First-principles data

At the PBE level, thallium aluminum fluoride (TlAlF4) (space group No. 140) shows a computed E_gap of 4.16 eV.
According to GFN1-xTB (tight binding), ordered Sn0.25Ge0.5625Si0.1875 (space group No. 156) has a mean atomic volume of 25.8 Å3/atom.
At the HSE06@PBE level, GeSiO4 (space group P21) (-1.5% biaxial strain in the (001) plane) shows a computed E_gap of 5.94 eV.
According to PBEsol, Ga3AlN4 (space group P-4m2) has a computed minimum direct band gap of 2.217 eV. Experimentally, Ga3AlN4 (alloy, P63mc) has a band gap of 3.95 eV (film, 106 nm, 300 K, spectroscopic ellipsometry).
At the PET-MAD-S 1.6 (machine-learned potential) level, Ti2MoNbRu4 intermetallic (space group No. 47) (ε_biax = -1.2% in the (100) plane) shows a strain energy per atom of 4.233 meV/atom and an average in-plane stress (σ_xx + σ_yy)/2 (tensile > 0) of -3.703 GPa.
At the PBEsol level, sodium tantalum nitride (NaTaN2) (space group No. 166) (ε_biax = +3% in the (0001) plane) shows a computed E_gap of 1.41 eV.
At the LDA level, gamma-P3N5 (space group Imm2) (-3.6% uniaxial strain along [001]) shows a computed E_gap of 2.66 eV. Measurements on P3N5 (amorphous) find an optical gap of 5.1 eV (film, approximate value).
At the PBE level, an atomically thin sheet of GeGaSbSe4 shows a nearest-neighbor distance averaged over all atoms of 2.648 Å, a vertical height h between the lowest and highest atoms of 10.28 Å, a cell length a of 3.878 Å, a b lattice parameter of 6.869 Å and an average Ga-site bond length (6 nearest neighbors) of 2.773 Å.
According to MACE-MPA-0+D3(BJ) (machine-learned potential), cinnabar-type CdTe (space group P3221) (on the lattice of HgTe) has an incompressibility of 48 GPa. When unstrained CdTe (phase not stated) is measured, the bulk modulus is 42.4 GPa (298 K, adiabatic, from measured elastic constants).
According to LDA, Ge2SSe (space group P4/mmm) has a ΔH_f of -0.27 eV/atom.
At the PBEsol level, a sheet of CuInP2Se6 (+1% uniaxial strain along a shortest lattice vector) shows a nearest-neighbor distance averaged over all atoms of 2.303 Å, a vertical height h between the lowest and highest atoms of 3.374 Å, a shortest Se–X distance (X in the first shell) of 2.206 Å, a longest Se bond length in the first coordination shell of 2.210 Å and an in-plane transverse strain of -0.360 %.
According to PBEsol, sodium copper chloride (Na2CuCl3) (space group No. 164) (at a pressure of 6 GPa) has a mean atomic volume of 17.3 Å3/atom.
According to PET-MAD-S 1.6 (machine-learned potential), lanthanum tantalum oxide (LaTaO4) (space group No. 119) (+0.5% axial strain in the [110] direction) has a mean atomic volume of 16.2 Å3/atom. Experimentally, unstrained LaTaO4 (Cmc21) has a volume of 13.70 Å³/atom (diffraction).
According to PBE, GaAlB2N4 (space group No. 156) (remark: doubtful: the gap is so narrow that the bands may be crossed or inverted) has a computed minimum direct band gap of 0.775 eV.
According to SevenNet-l3i5 (machine-learned potential), magnesium zirconium titanium oxide (Mg2ZrTiO6) (space group No. 123) has a lowest optical-branch frequency at the BZ center (negative for an imaginary mode) of -307.1 cm-1.
According to r²SCAN, an atomically thin sheet of ScSbSeTe2 (remark: without LO-TO splitting) has a highest-frequency Γ mode without LO–TO splitting of 251 cm-1.
At the optB88-vdW level, W2Mo2Te5SSe2 (space group Cm) (remark: doubtful: it includes the strain energy of another functional's geometry) shows a ΔH_f of -0.28 eV/atom.
At the MACE-MPA-0 (machine-learned potential) level, GaAl5N3As3 (space group No. 156) (at the lattice parameters of GaAl5N3P3) shows an incompressibility of 141 GPa.
At the PET-MAD-S 1.6+D3(BJ) (machine-learned potential) level, WCrS2Se2 (space group No. 156) (ε_biax = -1% in the (0001) plane) (remark: without LO-TO splitting) shows a highest-frequency Γ mode without LO–TO splitting of 457 cm-1.
According to PBEsol, cubic AlSb (ε_biax = +4.5% in the (111) plane) has a mean atomic volume of 31.3 Å3/atom. Experiment gives unstrained AlSb (F-43m) a volume of 28.86 Å³/atom (diffraction).
At the PBEsol level, indium aluminum gallium phosphide (In2Al2GaP5) (space group No. 5) (at the lattice parameters of In2Al2GaAs5) shows a computed minimum direct band gap of 1.003 eV.
At the HSE06 level, 2H-WSe2 (space group No. 194) ((0001)-plane biaxial strain: +3%, cell clamped out of plane) shows a computed E_gap of 1.31 eV. When unstrained WSe2 (P63/mmc) is measured, the band gap is 1.2 eV (indirect).
According to SevenNet-l3i5 (machine-learned potential), ordered Cd0.2Hg0.8Se (space group No. 44) has a lowest optical-branch frequency at the BZ center (negative for an imaginary mode) of 22.39 cm-1.
According to LDA, Mn6InSb (space group P-6m2) (no spin) has a DOS within ~0.2 eV of E_F of 2.486 states/eV per atom.